Simulation summary

According to PBE, ordered CdI1.6Br0.4 in #5 has an enthalpy of formation of -0.66 eV atom⁻¹.
At the a learned potential, harmonic, on a structure that the potential relaxed and DFT didn't level, hexavanadium tridecaoxide in #8 shows a frequency of the softest zone-centre optic mode with a machine-learning interatomic potential (negative when imaginary) of 77 1/cm, a ML-potential frequency of the top Gamma-point phonon excluding the LO shift of 1060 1/cm, a lowest cell-doubling zone-boundary phonon frequency (MLIP, imaginary modes shown as negative) of -293 1/cm, a frequency of the most unstable phonon mode with a machine-learned interatomic potential (negative, or 0 if all modes are stable) of -293 1/cm and an upper limit of the phonon spectrum predicted by an ML potential of 1060 1/cm.
According to r2SCAN, Ni5Rh4Pt in #88 has a maximum atomic magnetic moment μ_max of 0.99 Bohr magnetons, a saturation magnetic polarisation J_s of 0.79 T, an abs(P(E_F)) of 53 % and an energy gain of the FM state over the most stable alternative spin configuration of 36 meV per magnetic atom.
According to r2SCAN, La2CoNiI in #187 has an atomic volume of 26.0 Å³ per atom.
At the PBE level, MnNiRhSn in #216 shows a ρ_calc of 9.36 g/cm^3, a decomposition energy ΔE_d (compound minus competing phases) of 74 meV atom⁻¹, a cohesive energy (E_coh) of 4.62 eV atom⁻¹ and a N(E_F) of 0.78 per eV per atom.
According to r²SCAN+U, Li2VF6 in P42/mnm has an enthalpy of formation of -3.15 eV atom⁻¹.
At the r²SCAN+U level, LiMnO(AsO4) in #2 shows a maximum atomic magnetic moment μ_max of 2.47 Bohr magnetons, a saturation magnetic polarisation J_s of 0.00 T and an energy gain of the FM state over the most stable alternative spin configuration of -17 meV per magnetic atom.
According to the Wannier-Mott model (on r²SCAN's masses and permittivity), Pb2HfTiO6 in P4mm has an excitonic binding energy E_B from the Mott–Wannier model of 0.088 eV and a Wannier-Mott exciton radius of 14.1 Å.
According to r²SCAN+rVV10, Y12Ni2Cu2Zn3 in Immm has a theoretical bandgap of 0.00 eV.
At the r2SCAN level, NaInSn in #151 shows an atomic volume of 28.3 Å³ per atom.
According to r²SCAN+rVV10, cesium trichlorotitanate(III) in #44 has a maximum atomic magnetic moment μ_max of 1.40 Bohr magnetons, a saturation magnetic polarisation J_s of 0.00 T and an energy gain of the FM state over the most stable alternative spin configuration of -98 meV per magnetic atom.
According to PBE, V2BO4 in #44 has a ρ_calc of 5.05 g/cm^3, a decomposition energy ΔE_d (compound minus competing phases) of 67 meV atom⁻¹, a cohesive energy (E_coh) of 6.39 eV atom⁻¹ and a N(E_F) of 0.17 per eV per atom.
According to r2SCAN, UW3B6 in #187 has a ρ_calc of 13.74 g/cm^3, a cohesive energy (E_coh) of 6.96 eV atom⁻¹ and a N(E_F) of 0.549 per eV per atom.
At the HSE06 level, ordered NaI0.5Cl1.5 in #166 shows a theoretical bandgap of 2.38 eV.
According to r²SCAN+U, LiAgMn2O5 in #12 (remark: the magnetic order is undecided) has a net magnetic moment μ of 0.67 Bohr magnetons per atom.
According to PBE, Th7Co3 in #186 has a theoretical bandgap of 0.00 eV. In experiments on Th7Co3 (P63mc), the band gap is 0 eV (a metal, no gap).